Calculated properties

When Heusler AlCo$_{2}$Ti (+2% [001] uniaxial strain) is calculated with WC, the net spin moment is 0.2 μ_B/atom. When unstrained AlCo2Ti (L2_1 Heusler, Fm-3m) is measured, the saturation moment per atom is 0.185 μB.

When Mo2CrRuN4 [P-3m1] (P-3m1 order with 9% unlike pairs) is calculated with hybrid DFT (HSE06) (remark: doubtful: it includes the strain energy of another functional's geometry), the energy relative to the P$\bar{3}$m1 ordering with 18% unlike pairs is 150.3 meV/atom.

We ran PBEsol+DMFT on tetragonal Ni$_{3}$CoY$_{2}$Si$_{4}$ [P$\bar{4}$m2, #115] (+0.5% (100) biaxial strain) and found that its calculated band-gap energy is 0.0 eV.

We ran hybrid DFT (HSE06) on monoclinic Al$_{8}$Ta$_{2}$W [C2/m, #12] (-3% [001] uniaxial strain) and found that its electronic DOS in a window of about ±0.4 eV centered on the Fermi energy is 0.264 states/eV per atom.

We ran DFT (r2SCAN) on hexagonal AlV$_{5}$C$_{2}$ [P$\bar{6}$m2, #187] and found that its volume per atom is 12 A^3/atom.

We ran DFT-PBEsol on orthorhombic GaCo$_{6}$Cu$_{5}$ [Cmmm, #65] and found that its formation energy is 0.1 eV atom⁻¹.

We ran DFT (r2SCAN) on Na2InH5 [P4/mmm] and found that its volume per atom is 15 A^3/atom.

When trigonal CdPb$_{5}$Se$_{3}$Te$_{3}$ [P3m1, #156] is calculated with hybrid DFT (HSE06), the calculated band-gap energy is 1.0 eV.

When hexagonal Al$_{2}$Li$_{3}$La [P6/mmm, #191] (+1% [11$\bar{2}$0] uniaxial strain) is calculated with sX-LDA (remark: doubtful: the cells may differ in a second way, such as a distortion that only some of them made, so their differences needn't come from the stated change), the electronic DOS in a window of about ±0.2 eV centered on the Fermi energy is 0.599 states/eV per atom.

When Hg3Be2S5 [R3m] is calculated with DFT (r2SCAN), the volume per atom is 21 A^3/atom.

We ran DFT-PBEsol on hexagonal InCu$_{2}$AgAu$_{2}$ [P$\bar{6}$m2, #187] (remark: doubtful: two programs disagree under PBEsol) and found that its R(589 nm) is 49.06 %, its extinction coefficient κ (λ = 589 nm) is 2.485 and its n(193 nm) is 1.233.

When monoclinic Zn$_{2}$Be$_{2}$NaP$_{3}$ [C2/m, #12] (R$\bar{3}$m-ordered, unlike-pair fraction 67%) is calculated with DFT-PBEsol, the optical transition energy (median) is 4.223 eV.

We ran OFR2 on V3Re4 [R-3] and found that its electronic DOS in a window of about ±0.4 eV centered on the Fermi energy is 0.682 states/eV per atom.

When Cu is calculated with PET-MAD-S 1.6 (machine-learned potential), the volume per atom is 11 A^3/atom. In experiments on Cu (Fm-3m), the volume is 11.81 Å³/atom (diffraction).

We ran DFT (r2SCAN) on trigonal Pt$_{7}$Ir$_{2}$ [P$\bar{3}$1m, #162] and found that its ρ is 21.47 g/cm3, its average nearest-neighbor distance ⟨d$_{NN}$⟩ is 2.751 Å, its unit-cell parameter a is 4.804 Å, its unit cell dimension c is 6.772 Å and its mean bond length between the Ir site and its 12 nearest neighbours is 2.762 Å.

We ran SevenNet-0 (machine-learned potential) on hexagonal Nb$_{3}$Hf$_{3}$Ge$_{2}$Si [P$\bar{6}$2m, #189] and found that its lowest q = 0 optical phonon frequency ν$_{opt}$ (minus sign if imaginary) is 55.48 cm-1.

We ran SCAN0 on monoclinic MgGeO$_{3}$ [P2$_{1}$/m, #11] (+1.5% [010] uniaxial strain) and found that its calculated band-gap energy is 6.1 eV. As measured, unstrained MgGeO3 (Pbca) has an optical gap of 5.68 eV (polycrystal, 295 K, diffuse reflectance).

When hexagonal CuCNTe [P6$_{3}$mc, #186] is calculated with DFT (LDA), the formation energy is 0.4 eV atom⁻¹.

We ran DFT (r2SCAN) on orthorhombic Al$_{5}$Zn [Cmmm, #65] and found that its electronic DOS in a window of about ±0.2 eV centered on the Fermi energy is 0.308 states/eV per atom.

When Ti2CrIr2NiGa2 [P-4m2] is calculated with BEEF-vdW, the net spin moment is 0.1 μ_B/atom.

When trigonal MnBa$_{2}$O$_{3}$ [P$\bar{3}$m1, #164] is calculated with hybrid DFT (HSE06), the net spin moment is 0.8 μ_B/atom.

We ran rVV10 on triclinic C$_{9}$H$_{7}$As$_{3}$ [P$\bar{1}$, #2] (at a pressure of 2 GPa) and found that its volume per atom is 12 A^3/atom.

When orthorhombic Rh$_{5}$Ta$_{3}$ [Cmmm, #65] (-2.4% (010) biaxial strain) is calculated with DFT (r2SCAN), the d$_{max}$ from Ta to its first coordination shell is 3.050 Å and the (010) out-of-plane strain is 2.783 %.

When MgBeZn4S6 [Cm] (-1% uniaxial strain along [100]) is calculated with hybrid DFT (HSE06), the volume per atom is 19 A^3/atom.

When C12H16CdN2S8 [C2/m] (-0.8% biaxial strain in the (010) plane) is calculated with r2SCAN+D3(BJ), the volume per atom is 13 A^3/atom.

We ran LDA (VWN) on cubic IrCr$_{2}$ [Fd$\bar{3}$m, #227] and found that its electronic DOS in a window of about ±0.2 eV centered on the Fermi energy is 0.771 states/eV per atom.

We ran DFT-PBEsol on Cu3SbSe4 [I-42m] (+2% uniaxial strain along [001]) and found that its volume per atom is 22 A^3/atom. As measured, unstrained Cu3SbSe4 (I-42m) has a volume of 22.59 Å³/atom (diffraction).

We ran HSE03 on bcc Sn [Im$\bar{3}$m, #229] (at a pressure of 4.5 GPa) and found that its calculated band-gap energy is 0.0 eV. Experimentally, Sn (α (gray tin)) at ambient pressure has a band gap of 0.0 eV.

We ran mBEEF on rhombohedral CoGaInScO$_{6}$ [R3, #146] (remark: doubtful) and found that its m$_{e}$* is 2.67 m_0.

We ran DFT (LDA) on Ru3Ge [P63/mmc] and found that its electronic DOS in a window of about ±0.2 eV centered on the Fermi energy is 1.446 states/eV per atom.

We ran DFT (r2SCAN) on cubic AgPdAu$_{2}$ [Fm$\bar{3}$m, #225] and found that its ρ is 14.93 g/cm3, its average nearest-neighbor distance ⟨d$_{NN}$⟩ is 2.801 Å, its unit-cell parameter a is 6.468 Å and its mean bond length between the Au site and its 8 nearest neighbours is 2.801 Å.

We ran DFT-PBEsol on marcasite IrN$_{2}$ and found that its volume per atom is 9 A^3/atom.